formula & symmetry & case & theory & volume [Å³ per atom] & expt. \\
\hline
GeSiN2O & Cm & +3% uniaxial strain along [010] & PET-OMAD-S+D3(BJ) (machine-learned potential) & 12.7 & - \\
Sn3C2Ge & P3m1 & at 6 GPa & PET-OMAD-S (machine-learned potential) & 18.2 & - \\
tetragonal ordered Sr$_{0.5}$Ca$_{0.5}$RuO$_{3}$ & P4/mmm & at 12 GPa & MACE-MPA-0 (machine-learned potential) & 11.7 & - \\
1T-SnSe$_{2}$ & P-3m1 & - & rev-vdW-DF2 & 27.0 & volume 25.74 Å³/atom (diffraction) \\
WNbSe2Te2 & P3m1 & - & rev-vdW-DF2 & 23.7 & - \\
tetragonal Fe & I4/mmm & - & PBE & 10.8 & Fe (Im-3m): volume 11.78 Å³/atom (diffraction) \\
Co5Pd3SiGe3 & P3m1 & - & PBEsol & 12.4 & - \\
GaAl7N8 & P3m1 & -0.75% biaxial strain in the (0001) plane & PBE & 10.7 & - \\